Calculated properties

Compound & Symmetry & Case & Functional & Remark & Volume [Å³ per atom] & experiment \\
\hline
arsenopyrite (iron sulfarsenide) & - & (100)-plane biaxial strain: -2% & PET-OMat-S (machine-learned potential) & - & 14.0 & unstrained FeAsS (P21/c): volume 14.62 Å³/atom (diffraction) \\
NiPt & R-3m, #166 & - & DFT-PBEsol & - & 13.0 & - \\
TaNb2Se6 & C2/m, #12 & - & PBE+D3(BJ) & - & 20.9 & - \\
MgScAlO4 & R3m, #160 & pressurized to 4 GPa & rigid-ion Morse (force field) & - & 10.5 & - \\
AgPrH2 & P-3m1 & at 1.5 GPa & DFT-r2SCAN & - & 19.0 & - \\
lithium indate & P63/mmc, #194 & - & MACE-MPA-0 (machine-learned potential) & - & 14.0 & - \\
HfTiO2S2 & Cmmm, #65 & - & MACE-MPA-0 (machine-learned potential) & - & 15.7 & - \\
Tm12La3Co2Cu & P-62m, #189 & - & DFT-PBE & - & 28.1 & - \\
Ge2SSe & Pm, #6 & - & rVV10 & - & 23.7 & - \\
TlSrLaWO6 & F-43m, #216 & - & DFT-PBE & - & 16.1 & - \\
MgCd4ZnS6 & P3m1, #156 & - & PET-MAD-S 1.6 (machine-learned potential) & - & 23.9 & - \\
ZrSi & Cmcm & - & DFT-PBE & - & 20.7 & volume 17.49 Å³/atom (diffraction) \\
γ-titanium monoaluminide & - & under uniaxial strain of -1% in the [100] direction & DFT-PBE & - & 16.2 & - \\
Ca2TiNbSe6 & P-3m1 & - & DFT-PBEsol & - & 23.3 & - \\
Cd2STe & P3m1, #156 & (0001)-plane biaxial strain: +3% & MACE-MPA-0 (machine-learned potential) & - & 32.6 & - \\
KAu3S2 & C2/m & +0.75% uniaxial strain along [001] & DFT-PBE & doubtful: it relaxed to a cell whose proportions differ from the given one's by over 8% & 28.3 & - \\
AuAg3 & Pmmn, #59 & under uniaxial strain of -1.2% in the [010] direction & DFT-PBEsol & - & 16.7 & - \\
tetragonal perovskite barium titanium oxide & - & - & SevenNet-l3i5+D3(BJ) (machine-learned potential) & - & 13.1 & volume 12.86 Å³/atom (diffraction) \\
HfZrS4 & R-3m & at 6 GPa & SevenNet-l3i5 (machine-learned potential) & - & 17.7 & - \\
GeSnO3 & I4/m, #87 & pressurized to 0.5 GPa & DFT-PBE & - & 17.0 & - \\
Ga3As2Sb & P3m1 & - & PET-MAD-S 1.6 (machine-learned potential) & - & 24.8 & - \\
Rb2AgTaS4 & Fddd, #70 & - & DFT-r2SCAN & - & 30.2 & volume 29.64 Å³/atom (diffraction) \\
MnCuZnAl & P4mm, #99 & pressurized to 4 GPa & MACE-MPA-0 (machine-learned potential) & - & 12.8 & - \\
silver tetrathiophosphate & Pmn21, #31 & (001)-plane biaxial strain: +2.4% & SevenNet-0 (machine-learned potential) & - & 22.3 & unstrained Ag3PS4 (Pmn21): volume 21.32 Å³/atom (diffraction) \\